With GGA-PBE, we obtain for zinc-blende ZnSe (space group F-43m) (remark: without LO-TO splitting) a highest optical phonon frequency at Γ of 216 cm⁻¹. Experiment gives it a highest zone-centre phonon of 205 cm⁻¹ (zinc blende, powder, 300 K, Raman scattering). With GGA-PBEsol, we obtain for AgAlO2 (space group P63/mmc) (+4.5% biaxial strain in the (0001) plane) (remark: without LO-TO splitting) a highest optical phonon frequency at Γ of 729 cm⁻¹. In experiments on unstrained AgAlO2 (3-layer polytype, R-3m), the highest zone-centre phonon is 711 cm⁻¹ (powder, Raman). Calculations on ordered AlP0.5As0.5 (space group P3m1) (biaxially strained by +3.6% in the (0001) plane) with GGA-PBE (remark: without LO-TO splitting) yield a highest optical phonon frequency at Γ of 392 cm⁻¹. Calculations on Ga1 Ge1 H1 Sr1 (space group P3m1) (under biaxial strain of +2% in the (10-10) plane, other dimensions fixed) with r2SCAN meta-GGA (remark: without LO-TO splitting) yield a highest optical phonon frequency at Γ of 1158 cm⁻¹. With MACE-MPA-0 (machine-learned potential), we obtain for Al1 Ga2 Sb3 (space group Imm2) (+3% strain along the [100] axis, no transverse cell relaxation) (remark: without LO-TO splitting) a highest optical phonon frequency at Γ of 271 cm⁻¹. Calculations on a 2D form of S1 Se1 W1 (in-plane ε_xx = ε_yy = +1.5%) with GFN1-xTB (tight binding) (remark: without LO-TO splitting) yield a highest optical phonon frequency at Γ of 414 cm⁻¹. With MACE-MPA-0 (machine-learned potential), we obtain for Sn3N2P2 (space group Pm) (remark: without LO-TO splitting) a highest optical phonon frequency at Γ of 666 cm⁻¹. Calculations on HfOs (space group Pm-3m) with GGA-PBEsol (remark: without LO-TO splitting) yield a highest optical phonon frequency at Γ of 158 cm⁻¹. With SevenNet-0 (machine-learned potential), we obtain for N2 Ta1 Zr1 (space group P-6m2) (remark: without LO-TO splitting) a highest optical phonon frequency at Γ of 501 cm⁻¹. With MACE-MPA-0 (machine-learned potential), we obtain for Al1 Ga2 O6 Sc1 (space group R3) (remark: without LO-TO splitting) a highest optical phonon frequency at Γ of 657 cm⁻¹. Calculations on ScTaN2F2 (space group P-4m2) with GGA-PBE (remark: without LO-TO splitting) yield a highest optical phonon frequency at Γ of 607 cm⁻¹. Calculations on WS2 (space group P63/mmc) (on the lattice of WSe2) with DFT-LDA (remark: without LO-TO splitting) yield a highest optical phonon frequency at Γ of 412 cm⁻¹. When WS2 (P63/mmc) is measured, the highest zone-centre phonon is 438 cm⁻¹ (at 300 K, by infrared reflectance, on a pressed pellet).